Crystal  Space group  System  Theory  Result  observed
In4Al2AsSb5  P3m1  biaxially strained by -2% in the (0001) plane  r2SCAN  cell parameter a 4.406 Å; lattice constant c 22.25 Å; density ρ 5.313 g/cm^3; mean nearest-neighbor separation 2.689 Å; minimum first-shell distance around As 2.637 Å; longest As–neighbour distance in the first coordination sphere 2.679 Å  -
Ta2WTiC4  Cmmm  -  r2SCAN  cell parameter a 6.235 Å; unit cell dimension b 8.799 Å; lattice constant c 3.114 Å; density ρ 12.47 g/cm^3; mean nearest-neighbor separation 2.196 Å  -
VRuCoSi3  R3m  biaxially strained by -2% in the (0001) plane  r2SCAN  cell parameter a 3.750 Å; lattice constant c 20.16 Å; density ρ 5.989 g/cm^3; mean nearest-neighbor separation 2.307 Å; minimum first-shell distance around Si 2.251 Å; longest Si–neighbour distance in the first coordination sphere 2.739 Å  -
NiCuTe  F-43m  at a pressure of 5 GPa  r2SCAN  cell parameter a 5.749 Å; density ρ 8.735 g/cm^3; mean nearest-neighbor separation 2.489 Å; minimum first-shell distance around Te 2.489 Å; longest Te–neighbour distance in the first coordination sphere 2.489 Å; volumetric change -3.900 %  -
Ba3SrTa2O9  P-3m1  -1% biaxial strain in the (0001) plane  r2SCAN  cell parameter a 5.902 Å; lattice constant c 7.669 Å; density ρ 7.217 g/cm^3; mean nearest-neighbor separation 2.175 Å; minimum first-shell distance around Ba 2.896 Å; longest Ba–neighbour distance in the first coordination sphere 2.953 Å  unstrained Ba3SrTa2O9 (P-3m1): a = 5.95, c = 7.47 Å (powder)
B2NP  P-4m2  at a pressure of 4 GPa  r2SCAN  cell parameter a 2.885 Å; lattice constant c 4.116 Å; density ρ 3.228 g/cm^3; mean nearest-neighbor separation 1.727 Å; minimum first-shell distance around B 1.677 Å; longest B–neighbour distance in the first coordination sphere 1.878 Å  -
ZrPtSSe3  Pm  -  r²SCAN+D3(BJ)  cell parameter a 5.958 Å; unit cell dimension b 3.703 Å; lattice constant c 6.104 Å; density ρ 6.849 g/cm^3; mean nearest-neighbor separation 2.499 Å; mean separation ⟨d⟩ between selenium and its 3 closest neighbors 2.631 Å  -
Ti4MoNi  P4/mmm  -  r2SCAN  cell parameter a 3.114 Å; lattice constant c 9.473 Å; density ρ 6.255 g/cm^3; mean nearest-neighbor separation 2.659 Å; mean separation ⟨d⟩ between nickel and its 8 closest neighbors 2.636 Å  -
TiPtS2Se2  P3m1  -  r²SCAN+D3(BJ)  cell parameter a 3.556 Å; lattice constant c 11.29 Å; density ρ 6.246 g/cm^3; mean nearest-neighbor separation 2.449 Å  -
RbNa2SbO4  I-42m  -  r2SCAN  cell parameter a 5.951 Å; lattice constant c 7.658 Å; density ρ 3.884 g/cm^3; mean nearest-neighbor separation 2.121 Å; minimum first-shell distance around Rb 2.866 Å; longest Rb–neighbour distance in the first coordination sphere 3.160 Å  -
zinc-blende ZnS  F-43m  -  r2SCAN  cell parameter a 5.387 Å; density ρ 4.139 g/cm^3; mean nearest-neighbor separation 2.333 Å; mean separation ⟨d⟩ between zinc and its 4 closest neighbors 2.333 Å  a = 5.409 Å (sphalerite, 298 K), density = 4080 kg/m³ (polycrystal, standard CVD)
ordered Sn0.25Si0.75  P-6m2  -  r2SCAN  cell parameter a 4.027 Å; lattice constant c 13.38 Å; density ρ 3.588 g/cm^3; mean nearest-neighbor separation 2.422 Å  -
Ag3SO4F  P-43m  -  HSE06  cell parameter a 5.056 Å; density ρ 5.637 g/cm^3; mean nearest-neighbor separation 1.941 Å; minimum first-shell distance around O 1.479 Å; longest O–neighbour distance in the first coordination sphere 1.479 Å  -
α-tellurium dioxide  P41212  biaxially strained by -1% in the (110) plane  r2SCAN  cell parameter a 4.823 Å; lattice constant c 7.626 Å; density ρ 5.976 g/cm^3; mean nearest-neighbor separation 1.886 Å; minimum first-shell distance around O 1.886 Å; longest O–neighbour distance in the first coordination sphere 2.127 Å  unstrained TeO2 (paratellurite, P41212): density = 6.019 g/cm³ (single crystal); unstrained TeO2 (tetragonal, P41212): a = 4.8 Å
AlSeCl  P-1  -  HSE06+D3  cell parameter a 14.37 Å; unit cell dimension b 3.786 Å; lattice constant c 6.770 Å; density ρ 2.834 g/cm^3; mean nearest-neighbor separation 2.203 Å; mean separation ⟨d⟩ between selenium and its 3 closest neighbors 2.429 Å  AlSeCl (monoclinic, P21/m): density = 2.43 g/cm³
ordered Sc0.25In0.75N  P-43m  -  r2SCAN  cell parameter a 4.965 Å; density ρ 6.044 g/cm^3; mean nearest-neighbor separation 2.125 Å  -
SrNiRuGe2  I-4m2  -1.5% biaxial strain in the (001) plane  r2SCAN  cell parameter a 4.016 Å; lattice constant c 11.41 Å; density ρ 7.086 g/cm^3; mean nearest-neighbor separation 2.558 Å; minimum first-shell distance around Ru 2.387 Å; longest Ru–neighbour distance in the first coordination sphere 2.387 Å  -
SiBiTe3  R-3  -  r²SCAN+D3(BJ)  cell parameter a 7.297 Å; lattice constant c 21.84 Å; density ρ 6.132 g/cm^3; mean nearest-neighbor separation 2.606 Å  a = 7.27, c = 21.343 Å (powder X-ray diffraction)
NaLiSrBr4  Cm  -  HSE06  cell parameter a 15.30 Å; unit cell dimension b 4.549 Å; lattice constant c 6.946 Å; density ρ 3.187 g/cm^3; mean nearest-neighbor separation 2.712 Å; lattice parameter β (conventional cell) 109.6 deg  -
AgBi3O6  P2/m  -  PBEsol  cell parameter a 3.922 Å; unit cell dimension b 5.664 Å; lattice constant c 6.916 Å; density ρ 9.165 g/cm^3; mean nearest-neighbor separation 2.138 Å; lattice parameter β (conventional cell) 101.6 deg  -
Cd4SSeTe2  P-42m  -  HSE06  cell parameter a 6.295 Å; lattice constant c 6.275 Å; density ρ 5.448 g/cm^3; mean nearest-neighbor separation 2.661 Å; minimum first-shell distance around Se 2.687 Å; longest Se–neighbour distance in the first coordination sphere 2.687 Å  -
Ni3In  Pm-3m  -  r2SCAN  cell parameter a 3.699 Å; density ρ 9.546 g/cm^3; mean nearest-neighbor separation 2.615 Å; minimum first-shell distance around Ni 2.615 Å; longest Ni–neighbour distance in the first coordination sphere 2.615 Å  a = 3.75 Å (powder)
Zr2PdAl3  R-3m  -  r2SCAN  cell parameter a 5.345 Å; lattice constant c 12.62 Å; density ρ 5.904 g/cm^3; mean nearest-neighbor separation 2.753 Å; minimum first-shell distance around Al 2.608 Å; longest Al–neighbour distance in the first coordination sphere 2.672 Å  -
ordered Ga0.5Al0.5BN2  Pm  biaxially strained by -1.5% in the (010) plane  r2SCAN  cell parameter a 4.553 Å; unit cell dimension b 2.849 Å; lattice constant c 4.963 Å; density ρ 4.497 g/cm^3; mean nearest-neighbor separation 1.654 Å; minimum first-shell distance around N 1.527 Å  -